* Mn$_{3}$Br$_{5}$ (Pm): PBE+U mean atomic volume 30.2 Å3/atom
* SiI2 (P-3m1): rev-vdW-DF2 calculated E$_{g}$ (direct) 1.53 eV
* CaAs (P$\bar{6}$2m): r²SCAN mean atomic volume 26.4 Å3/atom [measured: volume = 26.39 Å³/atom (diffraction)]
* alpha-SnO (P4/nmm): rev-vdW-DF2 crystal density 6.22 g/cm3, formation energy ΔE$_{cp}$ relative to the most competing phases -32 meV atom⁻¹ [measured: density = 6.446 g/cm³ (tetragonal)]
* W$_{2}$ReOsB$_{2}$ (Fmm2): r²SCAN magnetic moment 0.00 Bohr magnetons per atom
* NiF3 (P6/mmm): r²SCAN+U maximum local moment m$_{max}$ 1.14 Bohr magnetons, saturation magnetic polarisation J$_{s}$ 0.21 T, absolute value of the spin polarization at E$_{F}$ 100 %, magnetic energy difference ΔE = E$_{other}$ − E$_{FM}$ (lowest-energy other order) 15 meV per magnetic atom
* Hg$_{3}$AsTe$_{4}$Cl (P6$_{3}$mc): r²SCAN+rVV10 heat of formation -0.25 eV atom⁻¹
* RbK2Ag3As2 (R-3m): r²SCAN+rVV10 mean atomic volume 27.4 Å3/atom
* V$_{2}$N (Pnnm): r²SCAN crystal density 6.22 g/cm3, formation energy ΔE$_{cp}$ relative to the most competing phases 12 meV atom⁻¹, cohesive energy (E$_{coh}$) 5.79 eV atom⁻¹, total density of states (TDOS) at E$_{F}$ 0.60 per eV per atom [measured: V2N (P-31m): density = 5.99 g/cm³]
* Mn$_{7}$Cl$_{8}$ (R3m): r²SCAN+rVV10 mean atomic volume 22.5 Å3/atom
* Li$_{2}$Hf$_{3}$O$_{7}$ (P6$_{3}$): HSE06 calculated bandgap energy 6.35 eV
* PbFeSb$_{2}$Te$_{5}$ (P4$_{2}$/m): r²SCAN+rVV10 magnetic moment 0.00 Bohr magnetons per atom
* NaCuS (Pnma): HSEsol calculated bandgap energy 1.12 eV
* KSrCl$_{3}$ (R3c): G0W0 from r²SCAN min. E$_{g}$^dir (G0W0, r2SCAN start) 8.55 eV, direct QP gap minus fundamental QP gap (G_0W_0 from r2SCAN) 0.00 eV
* LuScNi2Sn (Pmmn): r²SCAN G-modulus 36 GPa, Young's modulus E 98 GPa
* Sr$_{2}$NiO$_{2}$Cl$_{2}$ (I4/mmm): r²SCAN+U mean atomic volume 17.8 Å3/atom
* B2 CoAl: a calculation of the electrons' pair interaction (RPA screening on LDA's bands) Coulomb parameter μ 0.25
* YMn2PdO6 (Cmmm): r²SCAN+U maximum local moment m$_{max}$ 3.27 Bohr magnetons, saturation magnetic polarisation J$_{s}$ 0.72 T, absolute value of the spin polarization at E$_{F}$ 100 %, magnetic energy difference ΔE = E$_{other}$ − E$_{FM}$ (lowest-energy other order) 26 meV per magnetic atom
* SrV$_{2}$F$_{6}$ (Fddd): r²SCAN mean atomic volume 14.7 Å3/atom
* La$_{2}$MnAs$_{2}$Se (Pmmn): r²SCAN calculated bandgap energy 0.05 eV
* O′3-type Na$_{3}$Co$_{2}$SbO$_{6}$: r²SCAN+U (remark: the magnetic order is undecided) maximum local moment m$_{max}$ 2.62 Bohr magnetons, saturation magnetic polarisation J$_{s}$ 0.53 T, magnetic energy difference ΔE = E$_{other}$ − E$_{FM}$ (lowest-energy other order) 0.0 meV per magnetic atom [measured: ordered moment = 1.79 μB (for Co, 1.5 K, neutron powder diffraction)]
* clinocervantite (SbO$_{2}$): PBE heat of formation -1.31 eV atom⁻¹ [measured: Sb2O4 (phase not stated): formation enthalpy = -907.5 kJ/mol (298 K)]
* YAuSn (R3m): LDA mean atomic volume 23.3 Å3/atom [measured: YAuSn (P63mc): volume = 22.87 Å³/atom (diffraction)]
* CsIO$_{4}$ (I4$_{1}$/amd): r²SCAN mean atomic volume 22.1 Å3/atom [measured: CsIO4 (Pnma): volume = 21.20 Å³/atom (diffraction)]
* spinel Dy$_{2}$CdS$_{4}$: r²SCAN heat of formation -1.96 eV atom⁻¹
* LaTiTaO$_{6}$ (P$\bar{3}$1c): HSE06 calculated E$_{g}$ (direct) 5.34 eV, crystal density 6.35 g/cm3, formation energy ΔE$_{cp}$ relative to the most competing phases -9 meV atom⁻¹
* FeTaO$_{4}$ (Cmmm): r²SCAN+U maximum local moment m$_{max}$ 4.03 Bohr magnetons, saturation magnetic polarisation J$_{s}$ 0.00 T, magnetic energy difference ΔE = E$_{other}$ − E$_{FM}$ (lowest-energy other order) -19 meV per magnetic atom [measured: FeTaO4 (P42/mnm): ordered moment = 2.96 μB (for Fe, 77 K)]
* spinel HgIn$_{2}$S$_{4}$: r²SCAN incompressibility 72 GPa
* LiTbMgHg$_{4}$ (I$\bar{4}$m2): PBEsol crystal density 11.36 g/cm3, total density of states (TDOS) at E$_{F}$ 0.31 per eV per atom
* KCuPtCl$_{6}$ (R3): r²SCAN+rVV10 heat of formation -1.02 eV atom⁻¹
* SnPSe$_{3}$ (P2$_{1}$/c): PBE magnetic moment 0.00 Bohr magnetons per atom
* Cd$_{2}$CoO$_{4}$ (Imma): r²SCAN+U calculated bandgap energy 0.12 eV